formula & space group & theory & atomic volume [Å^3/atom] & measured \\
\hline
VPt8 & I4/mmm, No. 139 & r2SCAN & 15.0 & - \\
Li5NiN2 & Pmmm, No. 47 & r2SCAN & 10.5 & - \\
Zr2HgC & P6_3/mmc, No. 194 & PBEsol & 17.5 & - \\
KNi3Sn5 & P6/mmm & r2SCAN & 24.1 & - \\
Sr2HfZrO6 & P2_1/c, No. 14 & HSE06 & 13.7 & - \\
KSnSb & P3m1, No. 156 & r²SCAN+rVV10 & 36.0 & KSnSb (P63mc): volume = 35.89 Å³/atom (diffraction) \\
Nb3Te2 & I4/mmm & vdW-DF-cx & 22.0 & - \\
CdSn3P8 & R-3, No. 148 & PBEsol & 20.7 & - \\
ZnIn4Sb5 & I-4, No. 82 & r²SCAN+rVV10 & 33.0 & - \\
RbTh2(PO4)3 & R-3c, No. 167 & r2SCAN & 17.9 & - \\
Mn2SeS & R-3m & r²SCAN+rVV10 & 18.3 & - \\
HgZn2S3 & Imm2 & r²SCAN+rVV10 & 21.2 & - \\